First-principles data

formula & space group & case & experiment & theory & remark & result \\
\hline
GeFe2O4 & Fd-3m & spins alternating (001) planes & GeFe2O4 (Fd-3m): ordered moment 3 μB (for Fe, give or take 0.1, in a non-coplanar order with six propagation vectors, by neutron diffraction, on a single crystal) & PBE+U & - & largest spin moment on one atom 3.595 μB \\
CoLi2Cl4 & Cmmm & uniaxial [100] strain of +1.6%, laterally clamped & CoLi2Cl4 (Cmmm): ordered moment 2.19 μB (for Co, in a crystal that orders only below 7 K, at 3.5 K, by neutron diffraction, on a powder) & DFT-PBE & - & largest spin moment on one atom 2.549 μB; energy relative to the unstrained cell 0.603 meV/atom; uniaxial stress, positive in tension 0.594 GPa \\
titanium(III) chloride & - & 2D sheet & - & revPBE & - & largest spin moment on one atom 0.760 μB \\
MoMnBa2O6 & Fm-3m & biaxial ε∥ = +4.5%, (001) plane & unstrained MoMnBa2O6 (cubic rock-salt-ordered double perovskite, Fm-3m): ordered moment 4.04 μB (powder, for Mn, neutron diffraction) & RPBE & - & largest spin moment on one atom 4.009 μB \\
Co2LiF6 & P4_2nm & - & - & DFT (r2SCAN) & - & largest spin moment on one atom 3.140 μB \\
MnCdSe2 & Cm & uniaxial [001] strain of +2.25%, laterally clamped & - & DFT-PBEsol & - & largest spin moment on one atom 4.167 μB; energy relative to the unstrained cell 2.921 meV/atom; uniaxial stress, positive in tension 1.660 GPa \\
FeMg3Si2O8 & Pmc2_1 & +0.75% uniaxial strain parallel to [010] & - & DFT (r2SCAN) & - & largest spin moment on one atom 3.658 μB; energy relative to the unstrained cell 0.440 meV/atom; uniaxial stress, positive in tension 2.023 GPa \\
LiMg6CrO8 & P4/mmm & - & - & DFT (r2SCAN) & - & largest spin moment on one atom 2.840 μB \\
vanadium diselenide & - & 2D sheet, strained -1% along both in-plane axes & - & rSCAN & - & largest spin moment on one atom 1.069 μB; energy relative to the unstrained cell 2.750 meV/atom; mean in-plane stress, positive in tension -1.252 N/m \\
IrFe4Sc3C2 & P4/mbm & - & - & DFT-PBE & - & largest spin moment on one atom 0.390 μB \\
NiCoO2 & P2/m & - & - & DFT-PBEsol & - & largest spin moment on one atom 2.370 μB \\
CoLiF4 & P2_1/c & uniaxial [100] strain of +2%, laterally clamped & CoLiF4 (P21/c): ordered moment 3.62 μB (for Co, at 2 K, by neutron diffraction, on a powder) & RPBE & not the ground state & largest spin moment on one atom 3.106 μB \\
Mn2PdO4 & Pbam & - & - & PBE+U & - & largest spin moment on one atom 4.570 μB \\
TiMnCl6 & - & 2D sheet, strained +2.4% along both in-plane axes & - & DFT (r2SCAN) & - & largest spin moment on one atom 4.465 μB \\
vanadium dioxide & P4_2/mnm & with the lattice vectors of NbO2 & - & DFT-PBE & doubtful & largest spin moment on one atom 0.909 μB \\
Re2O4Cl5 & P1 & biaxial ε∥ = +0.75%, (001) plane & - & DFT (r2SCAN) & - & largest spin moment on one atom 0.783 μB \\
Ga10FeY3 & Pmmm & - & - & DFT-PBE & - & largest spin moment on one atom 1.420 μB \\
VTi2TaO8 & Cm & - & - & r2SCAN+rVV10 & - & largest spin moment on one atom 1.748 μB \\
yttrium chromite & Pnma & ferromagnetic & YCrO3 (Pnma): ordered moment 2.45 μB (for Cr, at 12 K, by neutron diffraction, on a powder) & LDA (VWN)+U & - & largest spin moment on one atom 2.613 μB \\
NaCoW2O8 & P2/c & - & - & DFT (r2SCAN) & - & largest spin moment on one atom 3.040 μB \\
Y2Co3Ni9P7 & P-6 & - & - & DFT-PBE & - & largest spin moment on one atom 0.140 μB \\
RbK2NiF6 & I4/m & - & - & PBE+U & - & largest spin moment on one atom 2.310 μB \\
Cu4NiGd2B4 & C2/m & - & - & PBE+U & - & largest spin moment on one atom 6.920 μB \\
NaCrO2 & C2/m & on the lattice of NaVO2 & - & DFT-PBEsol & - & largest spin moment on one atom 2.675 μB \\